Calculated properties

With DFT (LDA), we obtain for K4ZnAs2 (R-3m) a m<sub>e</sub>* of 0.23 m_0.

With PET-OMAD-S (machine-learned potential), we obtain for niobium monoarsenide (I4<sub>1</sub>md) a bulk modulus B of 155 GPa. Experiment gives it a bulk modulus of 180 GPa (tetragonal, high-pressure XRD).

With DFT-PBEsol, we obtain for spinel magnesium orthogermanate (under biaxial strain of +2.25% in the (001) plane) a min. optical phonon freq. at Γ (imag. as negative) of 181.4 1/cm, an average lattice thermal conductivity at 300 K of 23.59 W m-1 K-1, a basal-plane (⊥ c) lattice thermal conductivity at T = 300 K of 22.79 W m-1 K-1, a c-axis phonon thermal conductivity κ<sub>ph</sub> at T = 300 K of 25.20 W m-1 K-1 and an isotropic average of the lattice thermal conductivity tensor at 300 K in the absence of isotopic disorder of 24.34 W m-1 K-1.

Calculations on delafossite copper aluminum dioxide (R-3m) with DFT (LDA) (remark: doubtful) yield a harmonic mean of the directional hole effective masses of 2.497 m_0. When it is measured, the hole mass is 0.9 m_e (delafossite 3R, single crystal, in the basal plane, 300 K, ARPES).

Calculations on Ir1 La1 Si3 (I4mm) with DFT-PBE yield a mean density of states in a window of roughly ±0.2 eV centred on E<sub>F</sub> of 0.326 states/eV per atom.

Calculations on As1 B2 Sb1 (R3m) (ε_[0001] = +1.5%, uniaxial) with DFT-PBEsol yield a harmonic mean of the directional hole effective masses of 0.226 m_0, a G<sub>VRH</sub> of 99.59 GPa, an aggregate Young's modulus Y (VRH) of 231.0 GPa, an elastic stiffness constant C<sub>11</sub> of 259.0 GPa and an elastic stiffness constant C<sub>12</sub> of 49.15 GPa.

Calculations on Ge1 Si3 (Fmm2) (ε_[100] = +1%, uniaxial) with DFT (r2SCAN) yield an atomic volume of 22.0 Å³ per atom.

Calculations on layered LiCoO2 (R-3m) (-1% biaxial strain in the (10-10) plane) with WC yield an atomic volume of 7.8 Å³ per atom. Experimentally, unstrained LiCoO2 (R-3m) has a volume of 8.04 Å³/atom (298 K, diffraction).

Calculations on lithium nitrate (R-3c) with DFT-PBEsol (remark: without LO-TO splitting) yield an ω<sub>max</sub>(Γ) of 1410 1/cm. Experimentally, LiNO3 (R-3c) has a highest zone-centre phonon of 1385 cm⁻¹ (single crystal, polarized Raman spectroscopy).

With DFT-PBEsol, we obtain for antifluorite diberyllium carbide (ε_[111] = +0.8%, uniaxial) a G<sub>VRH</sub> of 234.9 GPa, an aggregate Young's modulus Y (VRH) of 508.3 GPa, an energy relative to the unstrained structure of 0.440 meV/atom, a uniaxial tensile stress (negative in compression) of 3.666 GPa and a Poisson's ratio (Voigt–Reuss–Hill average) of 0.082. In experiments on unstrained Be2C (CaF2 type, Fm-3m), the Young's modulus is 314.4 GPa. In experiments on unstrained Be2C (Fm-3m), the Poisson's ratio is 0.1.

Calculations on YRu3B2 (P6/mmm) with DFT (LDA) yield a mean density of states in a window of roughly ±0.4 eV centred on E<sub>F</sub> of 0.660 states/eV per atom.

Calculations on zinc-blende titanium(IV) carbide with DFT-PBEsol yield an atomic volume of 12.9 Å³ per atom. In experiments on TiC (Fm-3m), the volume is 10.13 Å³/atom (diffraction).

With DFT-PBEsol, we obtain for Mg1 Se2 Zn1 (P3m1) a static dielectric constant ε<sub>0</sub> of 8.8.

Calculations on SrCdGe (P-6m2) with PET-OMat-S (machine-learned potential) yield a bulk modulus B of 39 GPa.

With EAM (force field), we obtain for Mo3 Ti1 (Pm-3n) (remark: without LO-TO splitting) an ω<sub>max</sub>(Γ) of 331 1/cm.

With PET-OMAD-S (machine-learned potential), we obtain for thortveitite-type indium pyrosilicate a G<sub>VRH</sub> of 61.30 GPa, an aggregate Young's modulus Y (VRH) of 162.8 GPa, a highest Gamma-point phonon wavenumber of the calculated cell of 1126 1/cm, a Poisson's ratio (Voigt–Reuss–Hill average) of 0.328, a polycrystalline longitudinal elastic wave velocity v<sub>l</sub> of 6.934 km s⁻¹ and a shear sound speed (polycrystalline) of 3.507 km s⁻¹.

With PET-OMAD-S (machine-learned potential), we obtain for GaBP2 (P3m1) a bulk modulus B of 107 GPa.

With PET-OMAD-S (machine-learned potential), we obtain for Ca1 P2 Rh2 (I4/mmm) a heat of formation of -1.05 eV per atom.

Calculations on C1 Hf1 Nb1 (R3m) with DFT (r2SCAN) yield a theoretical E<sub>g</sub> of 0.00 eV.

Calculations on Cd1 Si1 Sr1 (P-6m2) with PET-MAD-S 1.6 (machine-learned potential) yield a min. optical phonon freq. at Γ (imag. as negative) of 103.4 1/cm.

Calculations on VCd3 (I4/mmm) with PET-OMat-S (machine-learned potential) (remark: doubtful: it relaxed to a cell whose proportions differ from the given one's by over 8%) yield a min. optical phonon freq. at Γ (imag. as negative) of 92.52 1/cm.

With DFT (r2SCAN), we obtain for NiAs-type scandium monotelluride (ε_[0001] = +2.4%, uniaxial) a min. optical phonon freq. at Γ (imag. as negative) of 117.1 1/cm.

Calculations on rubidium bromide (Fm-3m) (constrained to the RbI lattice) with DFT (LDA) yield a bulk modulus B of 6 GPa. Experiment gives unstrained RbBr (NaCl structure, Fm-3m) a bulk modulus of 13.24 GPa (ultrasonic).

With DFT (r2SCAN), we obtain for CaF2-type nickel disilicide an atomic volume of 13.0 Å³ per atom. As measured, it has a volume of 13.17 Å³/atom (diffraction).

With TPSS, we obtain for K2PtCl6-type rubidium hexachlorotitanate(IV) (remark: doubtful) a harmonic mean of the directional hole effective masses of 1.637 m_0.

With DFT (r2SCAN), we obtain for rock-salt NbC (Fm-3m) (+1% biaxial strain in the (001) plane) a mean density of states in a window of roughly ±0.2 eV centred on E<sub>F</sub> of 0.360 states/eV per atom, a mean carrier speed at the Fermi energy of 8.347 10⁵ m/s, a directionally averaged bare plasma frequency of 7.562 eV, a free-carrier plasma energy in the ab plane of 7.558 eV, a Drude ħω_p (c-axis component) of 7.572 eV and a (ρλ)_avg over directions of 7.231 10⁻¹⁶ Ω m².

Calculations on Al1 As2 B1 (R3m) with DFT-PBEsol yield a min. optical phonon freq. at Γ (imag. as negative) of 85.24 1/cm, an average lattice thermal conductivity at 300 K of 56.20 W m-1 K-1, a basal-plane (⊥ c) lattice thermal conductivity at T = 300 K of 59.57 W m-1 K-1, a c-axis phonon thermal conductivity κ<sub>ph</sub> at T = 300 K of 49.44 W m-1 K-1 and an isotropic average of the lattice thermal conductivity tensor at 300 K in the absence of isotopic disorder of 56.79 W m-1 K-1.

With PBEsol+D3(BJ), we obtain for Al1 B1 P1 Sb1 (P3m1) (under 9 GPa pressure) a harmonic mean of the directional hole effective masses of 0.305 m_0.

Calculations on C1 N2 Nb1 Ta2 (Amm2) with PET-OMat-S (machine-learned potential) yield a min. optical phonon freq. at Γ (imag. as negative) of 161.8 1/cm.

Calculations on Cd1 Na1 Si1 (P4/nmm) with DFT-PBEsol yield a bulk modulus B of 36 GPa.

Calculations on Au1 In1 Pd2 (P3m1) with DFT (r2SCAN) (remark: without LO-TO splitting) yield an ω<sub>max</sub>(Γ) of 207 1/cm.

With HSE06@PBE, we obtain for β-YPS a theoretical E<sub>g</sub> of 6.69 eV.